Computed values

Compound	Symmetry	System	Theory	Result	observed
C3F5AuClN	P2_1/m	-	DSH	calculated direct band gap 6.806 eV	-
ZrS2	P6_3mc	+0.5% biaxial strain in the (0001) plane	HSE06+D3	calculated direct band gap 2.553 eV; reciprocal of the direction-averaged inverse hole effective mass 0.845 mₑ; E_strained − E_unstrained 0.504 meV per atom; average in-plane stress (tensile positive) 0.781 GPa	-
Ta2HgO6	P4_2/mnm	-	BEEF-vdW	calculated direct band gap 2.184 eV	-
tetragonal perovskite ZrBaS3	-	-	GLLB-SC	calculated direct band gap 2.286 eV	ZrBaS3 (Pnma): band gap = 1.92 eV (single crystal, 295 K, band-to-band photoluminescence)